r2SCAN+U predicts that Li₄CoTiO₆ in #10 has a net magnetic moment μ of 0.00 μB/atom.

r2SCAN+U+rVV10 predicts that rubidium tetrachloroferrate(III) in #9 has a density of 2.54 g/cm3.

RPBE predicts that LaPrN₂ in #156 (compare: mixture) (remark: 4f levels left out) has a RPBE band gap of 1.54 eV.

PBE predicts that LaIr₃ in #166 has a shear modulus G of 42 GPa and a Young's modulus of 117 GPa.

r²SCAN gives Sr₂NiMnO₆ in #225 a calculated bandgap of 0.00 eV.

r²SCAN gives KBC4N4 in I41/a a density of 1.48 g/cm3, a decomposition energy (negative if stable) of 403 meV per atom and a cohesive energy (E_coh) of 5.69 eV per atom. As measured, it has a density of 1.479 g/cm³ (tetragonal, calculated from X-ray cell).

r2SCAN+U predicts that K2MoF6 in C2/m has a density of 2.82 g/cm3.

r²SCAN predicts that geikielite (magnesium titanium trioxide) has an atomic volume of 10.2 Å³/atom. In the lab, it shows a volume of 10.25 Å³/atom (diffraction).

r²SCAN predicts that Li₅Fe₂N₄ in #5 has a density of 3.26 g/cm3, a decomposition energy (negative if stable) of 87 meV per atom, a cohesive energy (E_coh) of 3.74 eV per atom and a DOS at E_F of 0.22 per eV per atom.

PBE gives lutetium orthoaluminate in #167 a formation enthalpy of -3.20 eV per atom.

r2SCAN+rVV10 gives perovskite bismuth indate in #33 a shear modulus G of 50 GPa and a Young's modulus of 131 GPa.

r²SCAN gives chalcopyrite silver indium ditelluride a net magnetic moment μ of 0.00 μB/atom.